In(IO3)3 (P63): calculated and measured properties

Volume: lab: 15.97 Å³/atom (293 K, diffraction) | calculated: PET-OMat-S (machine-learned potential) 17.02 Å³/atom; r²SCAN 16.3 Å³/atom; PBE 17.17 Å³/atom; MACE-MPA-0 (machine-learned potential) 16.93 Å³/atom; HSE06+D3 15.62 Å³/atom; SevenNet-0 (machine-learned potential) 17.13 Å³/atom; PBEsol 15.69 Å³/atom; SevenNet-0+D3(BJ) (machine-learned potential) 15.97 Å³/atom
Lattice constant a: lab: 9.541 Å (293 K, diffraction) | calculated: PBE 9.67 Å; PBEsol 9.536 Å
Lattice constant c: lab: 5.266 Å (293 K, diffraction) | calculated: PBE 5.511 Å